Calculated properties

* MgPdF6 (R-3): DD-r2SCANH with spin-orbit coupling calculated energy band gap 6.6 eV
* Y2CF2 (P-3m1): HSE06 hybrid DFT calculated energy band gap 2.0 eV
* monazite-type BiPO4 (P21/c): DD-r2SCANH with spin-orbit coupling calculated energy band gap 5.6 eV [measured: band gap = 3.92 eV (powder, diffuse reflectance)]
* GaCl2 (Pnna): HSE06 hybrid DFT calculated energy band gap 4.5 eV
* 3R-CuAlO2: HSE06 hybrid DFT calculated energy band gap 3.5 eV
* Sr2CuO2Br (R-3m): DD-r2SCANH with spin-orbit coupling calculated energy band gap 5.2 eV
* Pb2I3Br (R3m): HSE06 hybrid DFT calculated energy band gap 3.1 eV
* K3Bi7Se12 (P-3): HSE06 hybrid DFT calculated energy band gap 1.6 eV